crystal, space group, system, method, remark, result, experiment
ScCu14Al(100) surface, Amm2, -, r2SCAN meta-GGA, "on the ScCu7 side of (100), N next to Sc, H to Cu and Sc", activation barrier Ea for NH3(ads) dissociation calculated with the r2SCAN functional 1.01 eV; NH3 dissociation TS energy (r2SCAN) -0.27 eV, -
NiIn8Se7(11-20) surface, R3m, without spin polarization, r2SCAN+rVV10, -, γ_surf 0.48 J/m2, -
AgSe, P63mc, -, r2SCAN meta-GGA, -, cell volume per atom 25.6 Å³/atom, -
Ta13C12Sb2, P-3m1, -, r2SCAN meta-GGA, -, cell volume per atom 12.7 Å³/atom, -
BeAl7Ta16O48, Cmmm, -, r2SCAN meta-GGA, -, D_calc 8.36 g/cm^3; E_hull (compound itself excluded from the hull) 51 meV/atom; cohesive energy of the solid 7.11 eV atom⁻¹, -
ZnIn3Al3SnN8, P1, -, r2SCAN+rVV10, -, magnetic moment per atom 0.00 μB/atom, -
GeSi2O6, C2/c, -, HSE06 hybrid DFT, -, calculated VBM–CBM gap 6.56 eV, -
MgVO2(20-1) surface, P2/m, -, r2SCAN meta-GGA, -, γ_surf 2.00 J/m2, -
Mo3N2, P63/mcm, -, r2SCAN meta-GGA, -, calculated VBM–CBM gap 0.00 eV, -
WMo2C3, P63/mmc, -, r2SCAN meta-GGA, -, shear modulus of elasticity 197 GPa; Young modulus 499 GPa, -
BaLa2ZnO5, I4/mcm, -, r2SCAN meta-GGA, -, cell volume per atom 15.3 Å³/atom, volume = 15.37 Å³/atom (diffraction)
Y4Sc3S8, R-3m, -, r2SCAN meta-GGA, -, D_calc 3.99 g/cm^3; E_hull (compound itself excluded from the hull) 23 meV/atom; cohesive energy of the solid 5.74 eV atom⁻¹; electronic DOS g(EF) 0.36 per eV per atom, -
W3Ni4Pt2, Immm, -, r2SCAN meta-GGA, -, cell volume per atom 13.2 Å³/atom, -
Hf3SeS, I4mm, -, r2SCAN+rVV10, -, shear modulus of elasticity 64 GPa; Young modulus 155 GPa, -
ordered In0.5Al1.5O3, R3, -, SCAN, -, ΔEf -2.92 eV atom⁻¹, -
Ga2O3, Pbcn, -, HSE06 hybrid DFT, -, calculated VBM–CBM gap 4.30 eV, "Ga2O3 (β, C2/m): band gap = 4.85 eV"
RbBiO3, Fd-3m, -, HSE06 hybrid DFT, -, calculated VBM–CBM gap 0.84 eV, -
AlReO4, P21/c, -, r2SCAN meta-GGA, -, elongation of the equilibrium morphology 1.18; flatness of the Wulff construction 1.02; fraction of the Wulff shape covered by the predominant {hkl} family 27 %; Wulff-shape surface energy Σγ_hkl A_hkl/ΣA_hkl 1.71 J/m2; 5 nm particle formation energy -2.240 eV atom⁻¹; Wadell sphericity of the Wulff polyhedron 0.95, -
Y3Ge8, Immm, -, r2SCAN meta-GGA, -, ΔEf -0.49 eV atom⁻¹, -
Ti13Pt19N6(100) surface, Pm-3m, -, GGA-PBEsol, -, γ_surf 1.98 J/m2, -
CsKSe2, Pmmn, -, r2SCAN+rVV10, -, D_calc 3.34 g/cm^3; E_hull (compound itself excluded from the hull) 46 meV/atom; cohesive energy of the solid 2.87 eV atom⁻¹, -
Pd38Zn6As, Amm2, -, DFT-LDA, -, cell volume per atom 14.1 Å³/atom, -
gadolinium oxide (Gd2O3), Cmce, -, r2SCAN meta-GGA, -, maximum local magnetic moment 6.83 Bohr magnetons; magnetization 0.00 T; min(E_non-FM) − EFM -5 meV per magnetic atom, -
trivanadium heptoxide (V3O7), C2/m, -, r2SCAN meta-GGA, -, D_calc 3.78 g/cm^3; E_hull (compound itself excluded from the hull) 19 meV/atom; cohesive energy of the solid 5.90 eV atom⁻¹; electronic DOS g(EF) 0.11 per eV per atom, "V3O7 (C2/c): density = 3.46 g/cm³ (single crystal, macroscopic density)"
Ag3CuRh2O6, C2/m, -, r2SCAN meta-GGA, -, magnetic moment per atom 0.00 μB/atom, -
Zn5In4As4Te5, Imm2, -, HSE06 hybrid DFT, -, calculated direct band gap 1.32 eV, -
Ti7B4C5, R-3m, H in an interstitial position, r2SCAN meta-GGA, -, change in total magnetic moment of the cell on adding one H atom 0.00 Bohr magnetons, -
aeschynite-type calcium metaniobate, -, -, HSE06 hybrid DFT, -, calculated VBM–CBM gap 4.65 eV, -
ReSi3P3, Pm, -, r2SCAN meta-GGA, -, magnetic moment per atom 0.00 μB/atom, -
Dy2O3, Ia-3, neutral O vacancy, r2SCAN meta-GGA, 4f moments left out, ΔM_tot per vacancy 0.00 Bohr magnetons, -
SbAs7O20(1-11) surface, P1, -, r2SCAN+rVV10, may be polar, γ_surf 1.21 J/m2, -
Zn2In2S5, P-3m1, -, RPBE, on (0001), potential of zero charge (RPBE) 1.46 V; Cdl (RPBE) 10.6 μF/cm², -